Simulation summary

r2SCAN meta-GGA predicts that V₆OsGe (vanadium osmium germanide) (space group Pm3̄, #200) has a highest Γ-point phonon frequency without LO–TO splitting of 305 1/cm, a min. optical phonon freq. of 139 1/cm and a root-mean-square vibrational frequency of 217 1/cm.
r2SCAN meta-GGA gives LaNi₂Si (lanthanum nickel silicide) (space group R3̄m, #166) a highest Γ-point phonon frequency without LO–TO splitting of 372 1/cm, a min. optical phonon freq. of 86 1/cm and a frequency of La vibrating in phase with its periodic images of 79 1/cm.
r2SCAN meta-GGA predicts that ZrCu₂P₂ (zirconium copper phosphide) (space group P3̄m1, #164) has a highest Γ-point phonon frequency without LO–TO splitting of 352 1/cm, a min. optical phonon freq. of 108 1/cm and a root-mean-square vibrational frequency of 221 1/cm.
r²SCAN+rVV10 predicts that Ba₇PbCl₁₆ (barium lead chloride) (space group Fm3̄m, #225) has a highest Γ-point phonon frequency without LO–TO splitting of 198 1/cm, a wavenumber of the most intense Raman band in the 120–400 cm⁻¹ region of 172 1/cm, a dS/dΩ of the strongest Raman line within 120–400 cm⁻¹ of 172.3 10⁻⁹ per cm and steradian, a Raman efficiency summed over all non-longitudinal modes between 120 and 400 cm⁻¹ of 207.3 10⁻⁹ per cm and steradian and an area of the most intense Raman band in the 120–400 cm⁻¹ range as a percentage of the full-spectrum area of 79 %.
r2SCAN meta-GGA predicts that intermetallic LaSc₅Zn₆ (space group P4/mmm, #123) has a highest Γ-point phonon frequency without LO–TO splitting of 222 1/cm, a min. optical phonon freq. of 51 1/cm and a frequency of La vibrating in phase with its periodic images of 79 1/cm.
Measurements on NaCa2IO6 (P21/c) find a highest zone-centre phonon of 721 cm⁻¹ (powder, Raman spectroscopy). r2SCAN meta-GGA gives NaCa2IO6 (space group R-3) a highest Γ-point phonon frequency without LO–TO splitting of 731 1/cm, a wavenumber of the most intense Raman band in the 700–1400 cm⁻¹ region of 731 1/cm, a dS/dΩ of the strongest Raman line within 700–1400 cm⁻¹ of 264.9 10⁻⁹ per cm and steradian, a Raman efficiency summed over all non-longitudinal modes between 700 and 1400 cm⁻¹ of 264.9 10⁻⁹ per cm and steradian and an area of the most intense Raman band in the 700–1400 cm⁻¹ range as a percentage of the full-spectrum area of 57 %.
As measured, YNbO4 (C2/c) has a highest zone-centre phonon of 815 cm⁻¹ (M fergusonite (monoclinic), powder, Raman-active modes only, Raman spectroscopy). r2SCAN meta-GGA predicts that fergusonite YNbO4 (space group C2/c) has a highest Γ-point phonon frequency without LO–TO splitting of 811 1/cm, a wavenumber of the most intense Raman band in the 120–400 cm⁻¹ region of 325 1/cm, a dS/dΩ of the strongest Raman line within 120–400 cm⁻¹ of 264.1 10⁻⁹ per cm and steradian, a Raman efficiency summed over all non-longitudinal modes between 120 and 400 cm⁻¹ of 749.5 10⁻⁹ per cm and steradian and an area of the most intense Raman band in the 120–400 cm⁻¹ range as a percentage of the full-spectrum area of 21 %.
r2SCAN meta-GGA predicts that intermetallic YTh₃ (space group R3̄m, #166) has a highest Γ-point phonon frequency without LO–TO splitting of 116 1/cm, a min. optical phonon freq. of 34 1/cm and a frequency of Y vibrating in phase with its periodic images of 72 1/cm.
r²SCAN+rVV10 predicts that RbPd₂As₂ (rubidium palladium arsenide) (space group C2/m, #12) has a highest Γ-point phonon frequency without LO–TO splitting of 234 1/cm.
r²SCAN+rVV10 predicts that Cs2SrCdBr6 (space group P21/c) has a highest Γ-point phonon frequency without LO–TO splitting of 174 1/cm, a strongest Raman mode frequency of 174 1/cm, a Raman efficiency of the most intense line above 50 cm⁻¹ of 21.1 10⁻⁹ per cm and steradian, a total Raman scattering efficiency above 50 cm⁻¹ (excluding LO modes) of 67.0 10⁻⁹ per cm and steradian and a contribution of the strongest Raman mode to the total peak area above 50 cm⁻¹ (without longitudinal optical modes) of 31 %.
r²SCAN+rVV10 gives Pb₂OF₂ (space group P4₂/mcm, #132) a highest Γ-point phonon frequency without LO–TO splitting of 450 1/cm, a wavenumber of the most intense Raman band in the 120–400 cm⁻¹ region of 139 1/cm, a dS/dΩ of the strongest Raman line within 120–400 cm⁻¹ of 503.7 10⁻⁹ per cm and steradian, a Raman efficiency summed over all non-longitudinal modes between 120 and 400 cm⁻¹ of 716.1 10⁻⁹ per cm and steradian and an area of the most intense Raman band in the 120–400 cm⁻¹ range as a percentage of the full-spectrum area of 69 %.
r2SCAN meta-GGA predicts that Tl₂SnF₆ (thallium tin fluoride) (space group Fm3̄m, #225) has a highest Γ-point phonon frequency without LO–TO splitting of 560 1/cm.
r2SCAN meta-GGA gives YbNiH3 (space group Pm-3m) a highest Γ-point phonon frequency without LO–TO splitting of 1180 1/cm, a min. optical phonon freq. of 137 1/cm and a frequency of H vibrating in phase with its periodic images of 958 1/cm.
r2SCAN meta-GGA gives CsIrH₃ (cesium iridium hydride) (space group P6₃/mmc, #194) a highest Γ-point phonon frequency without LO–TO splitting of 1611 1/cm, a min. optical phonon freq. of 31 1/cm and a frequency of H vibrating in phase with its periodic images of 1135 1/cm.
r2SCAN meta-GGA predicts that SrRh₂P₂ (strontium rhodium phosphide) (space group I4/mmm, #139) has a highest Γ-point phonon frequency without LO–TO splitting of 376 1/cm, a min. optical phonon freq. of 93 1/cm and a frequency of Sr vibrating in phase with its periodic images of 94 1/cm.
r2SCAN meta-GGA gives RaIn₂O₄ (radium indium oxide) (space group Fd3̄m, #227) a highest Γ-point phonon frequency without LO–TO splitting of 596 1/cm, a position of the strongest IR band of 318 1/cm, a strongest IR peak intensity normalized to the sum of all IR intensities of 79 %, a band strength A of the most intense infrared absorption of 3473 km/mol per formula unit and a total integrated infrared absorption intensity per unit volume of 37.74 km/mol per Å³.